Calculations on a MgMnP(100) slab in P4/nmm, no. 129 (9.3 Å film) with HSEsol yield an electron work function of 4.23 eV. Calculations on I_Se (site 3 of 3) in a sheet of VPtSe3Te (8.33% I) with DFT-PBEsol (remark: doubtful) yield an electron work function of 4.70 eV. Calculations on a CaLa2Te3(10-10) slab in P-3m1, no. 164 (15.5 Å film) with r²SCAN+SOC yield an electron work function of 3.23 eV. Calculations on an isolated sheet of PtTe2 in P63mc, no. 186 (4 layers) with HISS+SOC (remark: doubtful) yield an electron work function of 4.37 eV. Measurements on PtTe2 (1T, P-3m1) find a work function of 4.65 eV (single crystal, (001) face, ultraviolet photoelectron spectroscopy). With DFT (LDA), we obtain for a neutral Mo vacancy (next to 5 S and 1 Te) in a sheet of Mo3S5Te (27-atom cell) (remark: doubtful) an electron work function of 5.06 eV. With hybrid DFT (HSE06), we obtain for a Sr4Ca3Au2(010) slab in C2/m, no. 12 (6.2 Å film) an electron work function of 2.68 eV. Calculations on the (101) surface of Sc5Cu4Al in P4/mmm (12.6 Å film) with r²SCAN+D3(BJ)-ATM yield an electron work function of 3.61 eV. With DFT-PBEsol, we obtain for a Ru2PtGa3(101) slab in P4/mmm, no. 123 (8.6 Å film) an electron work function of 4.17 eV.